First-principles data

compound	space group	system	theory	result	measured
SnSSe	No. 156	-	PBE+D3(BJ)	calculated band gap 0.38 eV	SnSSe (alloy, P-3m1): band gap 1.59 eV (nanostructure, diffuse reflectance)
Hf4AlN3	No. 194	+1.5% biaxial strain in the (0001) plane, other dimensions held	PET-MAD-S 1.6 (machine-learned potential)	energy relative to the unstrained cell 7.779 meV/atom; mean in-plane stress, positive in tension 5.919 GPa	-